| Crystal | Space group | Case | experiment | Method | Result |
|---|---|---|---|---|---|
| α-VIr | Cmmm | - | volume = 13.67 Å³/atom (diffraction) | AM05 | atomic volume 13.3 Å3/atom |
| B2 GaNi | - | - | a = 2.886 Å (B2) | HSE | a 2.884 Å |
| BaIn2O4 | P21/c | - | band gap = 2.8 eV (monoclinic, powder, diffuse reflectance) | revTPSS | calculated min. direct gap 1.33 eV |
| inverse spinel cobalt ferrite | Imma | - | CoFe2O4 (Fd-3m): Poisson's ratio = 0.307 (polycrystal, 95% dense, ultrasonic longitudinal and transverse speeds) | rev-vdW-DF2 | isotropic shear modulus 58.2 GPa; isotropic Young's modulus 157 GPa; aggregate Poisson's ratio 0.352 |
| olivine lithium nickel phosphate | - | - | ordered moment = 2.2 μB (olivine, for Ni) | B3LYP | spin moment of nickel 1.72 μB |
| LuCo3B2 | P6/mmm | - | - | optB88-vdW | magnetic moment 0.00 μB per atom |
| CsCl-type thallium chloride | - | - | volume = 29.68 Å³/atom (diffraction) | PET-OMat (a learned potential that was trained on PBE), at its own relaxed structure and not DFT's | atomic volume 29.6 Å3/atom |
| AgHf | P4/nmm | - | - | revPBE+D3 | a 3.387 Å; cell length c 6.554 Å |
| AuNb3 | Pm-3n | - | a = 5.203 Å (A15, arc-melted, annealed 1 week at 1400 C) | vdW-DF3-opt2 | a 5.202 Å |
| δ′-LiAl3 | Pm-3m | - | - | r2SCAN+D3 | compression modulus 73 GPa |
| TmPt3 | Pm-3m | - | volume = 16.48 Å³/atom (diffraction) | vdW-DF2 | atomic volume 18.9 Å3/atom |
| Cu3SbSe4 | I-42m | - | a = 5.645 Å (famatinite) | r2SCAN+rVV10 | a 5.637 Å; cell length c 11.226 Å |
| Ir2S3 | Pbcn | - | - | GGA-PBE | a 8.531 Å |
| mercury chromium sulfide | Fd-3m | using the r²SCAN-relaxed structure | ordered moment = 2.71 μB (for Cr, 4.2 K) | PBEsol with its own U and V | spin moment of chromium 3.09 μB |
| perovskite samarium scandate | - | - | a = 5.759, b = 7.963, c = 5.528 Å (orthorhombic perovskite, Pnma setting, powder X-ray diffraction, on the paper's own axes) | r2SCAN0 | a 5.749 Å; unit cell dimension b 7.935 Å; cell length c 5.495 Å |
| chalcopyrite copper gallium diselenide | - | - | formation enthalpy = -316.6 kJ/mol, or -0.8203 eV/atom | GGA-PBE | formation energy from the elements -0.48 eV per atom |